Computed values

- Ba11Ta4V4O31 [R-3m, No. 166]: DFT (r2SCAN) density 6.22 g/cm³, energy above competing phases 33 meV/atom, cohesive energy 6.39 eV/atom
- Zr4C3N [Pm-3m, No. 221]: DFT (r2SCAN) formation energy -1.28 eV per atom
- Os4Pt4In2P [P4/mmm]: DFT (r2SCAN) volume 15.6 Å³ per atom
- half-Heusler LiAlSi: hybrid DFT (HSE06) volume 17.2 Å³ per atom [measured: volume 17.38 Å³/atom (diffraction)]
- AgRuO3 [Pnma, No. 62]: DFT (r2SCAN) density 7.68 g/cm³, cohesive energy 4.25 eV/atom, states at Fermi level 0.09 per eV per atom
- Ba2CaWO6 [C2/m, No. 12]: r²SCANh volume 14.8 Å³ per atom [measured: Ba2CaWO6 (I4/m): volume 14.76 Å³/atom (diffraction)]
- CeNi5Ga3 [Cmcm]: DFT (r2SCAN) formation energy -0.39 eV per atom
- Ca2Pt3Sn [P6/mmm, No. 191]: DFT (r2SCAN) net magnetic moment 0.00 μB per atom
- MgPd2 [Pnma, No. 62]: DFT (r2SCAN) net magnetic moment 0.00 μB per atom
- CaGa2N2 [R-3m, No. 166]: DFT (r2SCAN) net magnetic moment 0.00 μB per atom
- SrMoO4 [I222, No. 23]: DFT (r2SCAN) shear modulus 28.6 GPa, Young's modulus 75.1 GPa [measured: SrMoO4 (I41/a): shear modulus 33.4 GPa (Hill average from single-crystal elastic constants, ultrasonic pulse), Young's modulus 87 GPa]
- Li2BaTiO4 [I-42m]: hybrid DFT (HSE06) net magnetic moment 0.00 μB per atom
- Rb7Pt6Sb4 [R-3m, No. 166]: DFT (r2SCAN) formation energy -0.43 eV per atom
- Ba3Mn2As2Te2 [I4/mmm]: DFT (r2SCAN) formation energy -1.42 eV per atom
- TaCo2RhH [P4/mmm, No. 123], double counting: fixed, kelvin: 600: PBEsol+DMFT at 600 K with a fixed double counting, paramagnetic paramagnet's gap by DMFT 0.0 eV, mass enhancement by DMFT 1.5, electronic heat capacity coefficient γ by DMFT, per formula unit 16.7 mJ/(mol K²), paramagnet's largest lasting local moment along one axis by DMFT 0.3 μB, largest instantaneous local moment along one axis by DMFT 1.43 μB
- Li2MgSn [F-43m, No. 216]: DFT (r2SCAN) density 3.36 g/cm³, energy above competing phases -3 meV/atom, cohesive energy 2.43 eV/atom
- YCo3Zn2 [P6/mmm, No. 191]: DFT (r2SCAN) largest atomic moment 1.68 μB, magnetisation 0.54 T, size of the spin polarisation at Fermi level 3 %, lead of parallel spins over the best other order 37.6 meV per magnetic atom
- Rb3Co2O5 [C2/m]: r²SCAN+U density 3.97 g/cm³, energy above competing phases 36 meV/atom
- K3Nb(O2)4 [I-42m, No. 121]: hybrid DFT (HSE06) theoretical band gap 4.63 eV
- YZr2Si2 [I4/mmm, No. 139]: DFT (r2SCAN) volume 21.1 Å³ per atom
- CsCuThSe3 [Cmcm, No. 63]: DFT (r2SCAN) electronic permittivity by r2SCAN 5.49
- KMgVO4 [Cc, No. 9]: hybrid DFT (HSE06) theoretical least direct gap 5.51 eV
- (PCl3)(P4O9) [Cm, No. 8]: r²SCAN+D4 energy above competing phases 56 meV/atom
- TiAs [Fm-3m, No. 225]: DFT-PBE net magnetic moment 0.00 μB per atom